First-principles data

* triclinic LiCo₂GeO₅ in P1̄: r2SCAN+U formation energy -1.65 eV/atom
* tetragonal AgYOS in P4/nmm: r2SCAN+D4 formation energy -2.21 eV/atom
* rhombohedral lithium niobium chloride (LiNbCl₆) in R3: r2SCAN+rVV10 computed band gap 2.54 eV
* orthorhombic cesium tin arsenide (Cs₂SnAs₂) in Ibam: DFT-PBE volume 41.7 Å³/atom; vs measured: volume = 39.40 Å³/atom (diffraction)
* tetragonal KNbO₃: DFT-HSE06 computed band gap 2.91 eV
* monoclinic manganese molybdenum chloride (Mn₂MoCl₇) in C2: r2SCAN+rVV10 volume 23.1 Å³/atom
* tetragonal intermetallic BaZn₂Al₂ in I4/mmm: r2SCAN+rVV10 density 4.88 g/cm³, energy above competing phases 3 meV/atom, cohesive energy 2.90 eV/atom, states at Fermi level 0.39 per eV per atom
* orthorhombic thallium gold niobium oxide (Tl₂AuNbO₄) in Amm2: DFT-HSE06 computed band gap 2.37 eV
* NiTeS in P21: r2SCAN+rVV10 formation energy -0.24 eV/atom
* BeTe in F-43m: DFT-PBE net magnetic moment 0.00 μB/atom
* HfNiSi in Pnma, no spin: DFT-r2SCAN density 10.18 g/cm³, cohesive energy 6.14 eV/atom, states at Fermi level 0.122 per eV per atom
* orthorhombic GeC₄F₄ in P2₁2₁2, species: H2O: r2SCAN+rVV10 energy given off on taking up H2O 1.03 eV per molecule, mass that the first step takes up as H2O 30.5 %
* K2NiMnTe3 in Cm: DFT-r2SCAN largest atomic moment 4.15 μB, magnetisation 0.00 T, lead of parallel spins over the best other order 0.0 meV per magnetic atom
* orthorhombic cesium cobalt hydride (Cs₂CoH₇) in Imm2: DFT-r2SCAN density 3.12 g/cm³, energy above competing phases -24 meV/atom, cohesive energy 2.46 eV/atom
* triclinic SrCuSi₂O₆ in P1̄: DFT-r2SCAN volume 13.5 Å³/atom
* hexagonal scandium platinum silicide (ScPtSi) in P6̄m2: DFT-r2SCAN density 8.92 g/cm³, cohesive energy 5.99 eV/atom, states at Fermi level 0.34 per eV per atom
* Hf2SbS4Br3 in P-3: DFT-PBE density 4.21 g/cm³, energy above competing phases 1 meV/atom, cohesive energy 4.39 eV/atom
* Ba3Fe2O5Br2 in I213: r2SCAN+rVV10 formation energy -2.46 eV/atom
* triclinic silver gallium chloride (AgGaCl₄) in P1̄: DFT-HSE06 computed least direct gap 4.72 eV
* hexagonal potassium copper antimonide (K₅CuSb₂) in P6₃/mmc: DFT-r2SCAN formation energy -0.49 eV/atom
* Al2SnSe4 in Cccm: DFT-HSE06 computed band gap 2.34 eV
* Pb4Cu3TcO12 in R3: DFT-r2SCAN volume 12.3 Å³/atom
* tetragonal zirconium nickel silicide (ZrNi₄Si₂) in P4₂/mnm: DFT-r2SCAN volume 12.5 Å³/atom
* cubic hafnium iron boride (Hf₈Fe₄B) in Fd3̄m: DFT-r2SCAN net magnetic moment 0.00 μB/atom
* cubic iron palladium boride (FePd₃B) in Pm3̄m: DFT-r2SCAN formation energy 0.03 eV/atom
* NaOs2P2 in I4/mmm, compare: mixture: PBE against the same mixture energy in PBE above the mixture of its competing phases 43 meV per atom
* orthorhombic lanthanum scandium selenide (LaScSe₃) in Pnma: r2SCAN+rVV10 computed band gap 1.62 eV
* CaCu5-type YNi₅: DFT-PBE density 7.75 g/cm³, energy above competing phases -32 meV/atom, cohesive energy 4.99 eV/atom, states at Fermi level 0.85 per eV per atom; vs measured: density = 7.76 g/cm³ (CaCu5 type, X-ray density from lattice constants)
* orthorhombic magnesium cobalt iron oxide (Mg₂CoFeO₄) in Imma: r2SCAN+U net magnetic moment 0.88 μB/atom
* AgMg2F7 in P-1: DFT-r2SCAN formation energy -2.74 eV/atom
* Sr4Cu3IrO12 in Im-3m: DFT-r2SCAN density 6.60 g/cm³, energy above competing phases 117 meV/atom, cohesive energy 4.65 eV/atom, states at Fermi level 0.54 per eV per atom
* Ca2BN2(N3) in P2/m: DFT-r2SCAN formation energy -0.79 eV/atom